LDA run on NiSnAs₂(11-20) [R3m], 8.0 Å thick film finished: calculated band-gap energy = 0.00 eV
PBE run on TiTaRu₂ [P4/mmm] finished: electronic density of states near the Fermi level (within about 0.2 eV) = 0.767 states/eV per atom, mean Fermi speed = 3.328 10⁵ m/s
HSE06@PBE run on MgS, thin film exposing the (001) face, t ≈ 10 Å, outermost Mg atoms replaced with Zn finished: calculated minimum direct band gap = 2.568 eV
PBE run on CdMnS2 [Pmn21], (100) surface, 4.1 Å film finished: avg. NN distance r_NN = 2.376 Å, slab thickness between the outermost nuclei = 2.450 Å, minimum nearest-neighbour distance = 2.336 Å
r2SCAN run on CSi2N4 [P21/m], (010) surface, 4.1 Å film finished: surface energy per unit area = 2.21 J/m^2
PBE run on GaAlNP [R3m] finished: lowest zone-center optical phonon frequency (negative if imaginary) = 116.2 cm^-1
BLYP run on InSbSeTe₂, 2D form finished: calculated band-gap energy = 0.58 eV
PBE run on Si₇C [P-43m], neutral Si vacancy (next to 4 Si), cell size N_atoms = 32 finished: mean outward displacement of first-shell atoms from the defect site = -0.292 Å, maximum displacement of a host atom from its unrelaxed position = 0.462 Å
PBE run on AlB2-type MgB₂, substitutional Fe on the Mg site, substituted fraction x = 1/8 finished: energy of substitution = 0.25 eV
PBEsol run on NbCoNiSi₂(100) [I-4m2], 3.6 Å thick film finished: WF = 4.61 eV
LDA run on TiTaCoAl₃ [Amm2] finished: calculated band-gap energy = 0.00 eV
PBE+D3(BJ) run on CuSb₂AlTe₅ [P3m1], neutral Sb vacancy (site 1 of 2), cell size N_atoms = 36 (remark: doubtful: the average over energy may be far from the value at the Fermi level itself, and can even change the other way) finished: electronic density of states near the Fermi level (within about 0.4 eV) = 0.382 states/eV per atom
EAM (force field) run on Ag₂CuAl₂(010) [Immm], 7.8 Å thick film finished: surface energy per unit area = 1.12 J/m^2
r2SCAN run on ordered Sn₀.₂₅Ge₀.₇₅O₂ [C2] finished: mass per unit volume = 4.199 g cm⁻³, avg. NN distance r_NN = 1.764 Å, a-axis lattice constant = 7.031 Å, b lattice parameter = 7.026 Å, unit-cell edge length c = 7.438 Å, interaxial angle β in the conventional cell = 90.23 deg
r²SCAN+D3(BJ) run on Ta2NbWMo2 [Cmm2], (010) surface, 9.2 Å film (remark: doubtful: it includes the strain energy of another functional's geometry) finished: surface energy per unit area = 3.20 J/m^2
LDA run on anticotunnite Cs₂Se(001), 5.3 Å thick film finished: VBM depth below vacuum = 2.42 eV
PBEsol run on willemite-II Si₃N₄ [I-43d], substitutional C on the N site, substituted fraction x = 1/16 finished: energy of substitution = 3.42 eV
PBEsol run on EuVSe₄ [I4₁/amd] finished: total magnetic moment per atom = 1.02 Bohr magnetons per atom
r2SCAN run on hexagonal Ag₂O(11-20), 4.6 Å thick film finished: avg. NN distance r_NN = 2.250 Å, slab thickness between the outermost nuclei = 3.274 Å, minimum nearest-neighbour distance = 2.229 Å
r2SCAN run on Nb₄CrN₅ [I4/mmm] (remark: not the ground state) finished: electronic density of states near the Fermi level (within about 0.2 eV) = 0.410 states/eV per atom, electron spin polarization in an energy window around E_F = 7.29 %, maximum site-projected spin moment = 2.441 Bohr magnetons
PBEsol run on ordered Sc₀.₅Al₀.₅N, thin film exposing the (11-20) face, parent-cubic {110} orientation, thickness of about 8 Å, with replacement of the outermost aluminum by indium finished: E_vac − E_CBM = 3.44 eV
PBE+D3(BJ)+SOC run on zinc-blende MgSe(110), 6.3 Å thick film finished: calculated minimum direct band gap = 2.689 eV [lab value: bulk MgSe (zinc blende, F-43m): band gap = 4.05 eV (300 K)]
rev-vdW-DF2 run on GeSb₂SeTe₃ [R3m] finished: volume per atom = 29.7 A^3/atom
PBEsol run on Ti₄C₃N [Pm-3m] finished: formation energy per atom = -1.21 eV per atom
LDA run on face-centered cubic In(311), 9.7 Å thick film finished: WF = 4.16 eV [lab value: In (I4/mmm): work function = 4.12 eV]
r2SCAN run on ordered Sn₀.₅Ge₀.₅ [P-3m1], substitutional P on the Ge site, substituted fraction x = 1/18 finished: electronic density of states near the Fermi level (within about 0.4 eV) = 0.223 states/eV per atom
PBE run on CoNi₃Si₄, thin film exposing the (100) face, thickness ≈ 8 Å, indices referred to the ordered cell, Al substituted for the outermost Si finished: avg. NN distance r_NN = 2.300 Å, separation of the outermost nuclei along the surface normal = 6.967 Å, distance from a substituted site to the nearest host atom in the film = 2.418 Å
LDA run on rock-salt YS(001), 21.8 Å thick film finished: WF = 2.79 eV
PBE run on W₂MoGeSi₅ [I4mm], neutral Si vacancy (site 2 of 5), 36-atom supercell, referenced to the pure elements (remark: doubtful: it includes the strain energy of another functional's geometry) finished: E_form = 1.56 eV
PBEsol run on Ta₂W₂GeSi₇ [Cm] finished: electronic density of states near the Fermi level (within about 0.4 eV) = 0.236 states/eV per atom
LDA run on In2Ga2PAs3 [R3m], (11-20) surface, 10.2 Å film finished: avg. NN distance r_NN = 2.440 Å, slab thickness between the outermost nuclei = 8.987 Å, minimum nearest-neighbour distance = 2.335 Å
MACE-MPA-0 (machine-learned potential) run on TiCo3Al2 [Pmma], neutral Al vacancy (site 1 of 2), 24-atom cell, from the pure elements finished: E_form = 3.17 eV